SnGeSb2Te5 (No. 8) by SevenNet-l3i5 (machine-learned potential) → volume 34 Å³/atom
NbTa2Ge6 (No. 21) by GGA-PBE → volume 16 Å³/atom
SnMgAs2 (No. 160) by GGA-PBEsol → volume 28 Å³/atom
platinum (No. 225) by RPBE → volume 16 Å³/atom; vs observed: volume 15.08 Å³/atom (diffraction)
dicesium trisulfide (No. 36) by GGA-PBE → volume 37 Å³/atom; vs observed: volume 34.21 Å³/atom (diffraction)
tetragonal diplatinum silicide by PET-OMat-S (machine-learned potential) → volume 16 Å³/atom; vs observed: volume 15.49 Å³/atom (diffraction)
WZrHf2O8 (No. 115) by r2SCAN+D3(BJ) → volume 11 Å³/atom
In2Ga2SbAs3 (Pm) by GGA-PBE → volume 28 Å³/atom